Calculated properties

According to DFT-r2SCAN, Mg17Ga12 (space group I-43m) has a calculated band gap of 0.00 eV.
At the r2SCAN+rVV10 level, K2Mg3Te4 (space group Cm) shows a calculated band gap of 2.90 eV.
At the DFT-HSE06 level, CsTlBr<sub>3</sub> (space group Fm-3m) shows a calculated band gap of 0.68 eV.
According to DFT-HSE06, Ba<sub>4</sub>MgTiNb<sub>2</sub>O<sub>12</sub> (space group R-3m) has a calculated band gap of 3.87 eV.
Experimentally, LaScO3 (Pnma) has a band gap of 6.0 eV (onset of optical conductivity). At the DFT-HSE06 level, lanthanum scandium oxide (space group I4/mcm) shows a calculated band gap of 4.69 eV.
According to DFT-HSE06, Zn4TeO7 (space group F-43m) has a calculated band gap of 1.52 eV.
At the HSE06+D3 level, SnTe2S8O18F6 (space group P-1) shows a calculated band gap of 2.17 eV.
At the DFT-r2SCAN level, Si<sub>4</sub>N<sub>5</sub> (space group C2/m) shows a calculated band gap of 3.31 eV.